Compound; Symmetry; Case; Method; Remark; Result; experimental value
CaMg3Cu; Cmmm; -; DFT-r2SCAN; -; magnetization M 0.00 μB per atom; -
intermetallic NaAu2Al2; P4/nmm; (103) facet; DFT-r2SCAN; -; work function 4.04 eV; -
intermetallic NbPt8; I4/mmm; -; DFT-r2SCAN; -; computed energy band gap 0.00 eV; -
Ag2 Ge1 Hg1 S1 Se3; Cm; (11-2) facet; r²SCAN+rVV10; a learned potential puts a cut that couldn't be used 0.07 J/m² lower; "χ (semilocal DFT) 5.21 eV; IE (semilocal DFT) 5.49 eV"; -
1T-TaS2; -; (0001) facet; DFT-r2SCAN; -; work function 5.17 eV; TaS2 (P-3m1): work function = 5.2 eV
Ta16W11Os5; Im-3m; -; DFT-r2SCAN; -; "calculated density 18.47 g/cm³; ΔE vs. competing phases 3 meV atom⁻¹; cohesive energy 8.26 eV atom⁻¹; density of states at the Fermi energy 0.38 per eV per atom"; -
n = 2 Ruddlesden–Popper Sr3Ti2O7; -; -; DFT-r2SCAN; no self-trapped carrier was found; electron self-trapping energy 0.00 eV; -
ordered In0.25Al0.75P; P-43m; -; DFT-r2SCAN; -; "modulus of elasticity in shear 46 GPa; elastic modulus (E) 117 GPa"; -
Ba12Ga3O5; Ia-3d; -; HSE06+D3; -; mean atomic volume 32.2 Å³ per atom; -
B1 ZrC; -; -; r²SCAN+rVV10; -; "calculated density 6.59 g/cm³; cohesive energy 7.88 eV atom⁻¹; density of states at the Fermi energy 0.129 per eV per atom"; density = 6.56 g/cm³ (cubic, theoretical density), cohesive energy = 7.92 eV per atom (cubic, atomization energy from thermochemical data at 298 K)
intermetallic Ta24NbW7; Fmmm; -; DFT-r2SCAN; -; "modulus of elasticity in shear 80 GPa; elastic modulus (E) 214 GPa"; -
Cd1 Cu2 S3 Se1 Si1; Cm; -; r²SCAN+rVV10; -; bulk modulus B 81 GPa; -
Co8 Ge8 Pd1 Te7; P1; (001) facet, no spin; DFT-r2SCAN; -; surface energy 0.64 J/m^2; -
UMoC2 (uranium molybdenum carbide); Pnma; -; DFT-PBEsol; -; magnetization M 0.00 μB per atom; -
AgMg2InSe4 (silver magnesium indium selenide); Pmn2_1; -; DFT-HSE06; -; computed energy band gap 2.23 eV; -
AuSn15Te16 (gold tin telluride); R3m; -; r²SCAN+rVV10; -; "calculated density 6.59 g/cm³; ΔE vs. competing phases 17 meV atom⁻¹; cohesive energy 3.25 eV atom⁻¹; density of states at the Fermi energy 0.24 per eV per atom"; -